First-principles data

FeNi6Sb [P-6m2] was studied in r2SCAN, where its volume equals 11.7 Å³ per atom.

rhombohedral YNiIr2Al4 [R-3m] was studied in r2SCAN, where its volume equals 16.1 Å³ per atom.

Within r2SCAN, cubic HfAu2Zn [Fm-3m] is found to have a volume of 17.5 Å³ per atom.

cubic Y4MgAu [F-43m] was studied in r2SCAN, where its volume equals 28.7 Å³ per atom.

orthorhombic Y2PtIn3 [Pmm2] was studied in r2SCAN, where its volume equals 24.0 Å³ per atom.

Within r2SCAN, tetragonal KNaPa2S5 [I4/mcm] is found to have a volume of 24.5 Å³ per atom.

monoclinic Ca3Sc2HfAs6 [C2/m] was studied in r2SCAN, where its volume equals 23.1 Å³ per atom.

Within r2SCAN, monoclinic Sc2Ni2Ga3 [C2/m] is found to have a volume of 15.5 Å³ per atom.

tetragonal FeCuZn6 [P4/mmm] was studied in r2SCAN, where its volume equals 13.1 Å³ per atom.

rhombohedral Ti3Co4Ga [R-3m] was studied in r2SCAN, where its volume equals 12.8 Å³ per atom.

Within r2SCAN+rVV10, monoclinic K2TbErSe4 [P2/m] is found to have a volume of 28.3 Å³ per atom.

Within r2SCAN, orthorhombic LaPd10Cu2 [Fmmm] is found to have a volume of 15.9 Å³ per atom.

Within r2SCAN, cubic Mg3Ni2Sn [Fd-3m] is found to have a volume of 16.9 Å³ per atom.

rhombohedral CoNi2Cu [R3m] was studied in r2SCAN, where its volume equals 10.8 Å³ per atom.

Within r2SCAN, monoclinic RhTi2S4 [C2/m] is found to have a volume of 16.5 Å³ per atom.

Within r2SCAN, monoclinic HfPt8Cu2 [C2/m] is found to have a volume of 15.1 Å³ per atom.

monoclinic C3H11Br3InNSi [P21/c] was studied in r2SCAN+rVV10, where its volume equals 14.1 Å³ per atom.

tetragonal Nb4VMn5 [P4/mmm] was studied in r2SCAN, where its volume equals 14.3 Å³ per atom.

triclinic NiOF3 [P-1] was studied in r2SCAN+U+rVV10, where its volume equals 11.8 Å³ per atom.

rhombohedral Cs3Rb3BaI8 [R-3m] was studied in r2SCAN+rVV10, where its volume equals 55.6 Å³ per atom.

tetragonal MgHf2Pd9 [P4/mmm] was studied in r2SCAN, where its volume equals 15.6 Å³ per atom.

Within r2SCAN, tetragonal Zr2Ni3PdIn2 [P-4m2] is found to have a volume of 16.1 Å³ per atom.

Within r2SCAN+rVV10, LaEuBr4 [C2/c] is found to have a volume of 31.0 Å³ per atom.

Within r2SCAN, monoclinic Y6CuSe3S2 [C2/m] is found to have a volume of 23.0 Å³ per atom.

trigonal Co2RuIr2 [P-3m1] was studied in r2SCAN, where its volume equals 12.9 Å³ per atom.

triclinic YS2Cl2 [P-1] was studied in r2SCAN+rVV10, where its volume equals 28.3 Å³ per atom.

Within r2SCAN+rVV10, triclinic C3H4N8O4 [P-1] is found to have a volume of 10.3 Å³ per atom. Experimentally, it has a volume of 10.85 Å³/atom (293 K, diffraction).

Within r2SCAN, cubic CsAg3Cd4F12 [Im-3] is found to have a volume of 15.7 Å³ per atom.

triclinic TlAsH2Cl8 [P-1] was studied in r2SCAN+rVV10, where its volume equals 23.6 Å³ per atom.

triclinic C13H10O3 [P-1] was studied in r2SCAN+rVV10, where its volume equals 9.1 Å³ per atom.

Within r2SCAN, orthorhombic LaNi2PtB [Imma] is found to have a volume of 15.7 Å³ per atom.

Within r2SCAN, Ta2NiAl3 [R-3m] is found to have a volume of 14.6 Å³ per atom.